[DFT-PBEsol] CaMoO4 (space group P21/c): formation energy from the elements = -2.45 eV per atom [measured: CaMoO4 (I41/a): formation enthalpy = -1546 kJ/mol (298 K, Kubaschewski's thermochemical tables)]
[DFT (LDA)] Nb3V2Ge (space group Cmmm) (remark: doubtful: it includes the strain energy of another functional's geometry): formation energy from the elements = -0.11 eV per atom
[DFT-PBEsol] InGa2N2As (space group #44): formation energy from the elements = -0.11 eV per atom
[DFT (r2SCAN)] InAl7N5P3 (space group #6): formation energy from the elements = -0.82 eV per atom
[MACE-MPA-0+D3(BJ) (machine-learned potential)] K2CaSnO4 (space group P2/m): formation energy from the elements = -2.21 eV per atom
[DFT-PBEsol] ZnSnN2 (space group #166): formation energy from the elements = 0.18 eV per atom
[r2SCAN-L] NbVC (space group #65) (remark: doubtful: it includes the strain energy of another functional's geometry): formation energy from the elements = -0.49 eV per atom
[hybrid DFT (HSE06)] TiRu2 (space group #63) (remark: doubtful: it includes the strain energy of another functional's geometry): formation energy from the elements = -0.27 eV per atom
[optB86b-vdW] MgScRh (space group #189): formation energy from the elements = -0.58 eV per atom
[r2SCAN+SOC] Pd2AuZn6 (space group #189): formation energy from the elements = -0.30 eV per atom
[DFT-PBEsol] SrCa2Cd3Se6 (space group #5): formation energy from the elements = -1.24 eV per atom
[DFT (r2SCAN)] Cd3HgZn2TeSe5 (space group #8): formation energy from the elements = -0.65 eV per atom
[r2SCAN+SOC] Ta4Nb2C3 (space group #157): formation energy from the elements = -0.70 eV per atom
[PET-OMat-S (machine-learned potential)] Mo2Ru3Ni (space group #187): formation energy from the elements = 0.08 eV per atom
[PET-MAD-S 1.6 (machine-learned potential)] Au2HgGeTe4 (space group #121): formation energy from the elements = -0.06 eV per atom
[PET-MAD-S 1.6 (machine-learned potential)] YInF4 (space group C2/c): formation energy from the elements = -3.54 eV per atom